SrMg2Sb2 (P-3m1) by DFT-PBEsol => a 4.702 angstrom, unit-cell parameter c 7.758 angstrom, crystal density 4.246 g/cc, mean nearest-neighbour distance 2.962 angstrom; vs measured: a = 4.701, c = 7.822 Å (polycrystal, powder X-ray diffraction), density 4.2 g/cm³ (Al2CaSi2 type, X-ray density)
alpha-LiGaO2 (R-3m) by DFT-PBEsol => incompressibility 134 GPa
rutile-type silicon(IV) oxide, uniaxially strained by -1% along [110] by BKS (force field) => total energy per atom referenced to zero strain 1.537 meV/atom, stress along the uniaxial loading direction (positive for tension) -6.553 GPa
platinous sulfide (P4_2/mmc, tetragonal), (001) biaxial strain, ε_∥ = -4.5%, ε_⊥ = 0 by DFT-PBE => theoretical E_g^dir 0.532 eV; vs measured: unstrained PtS (tetragonal, B17, P42/mmc): optical gap 0.8 eV (polycrystal)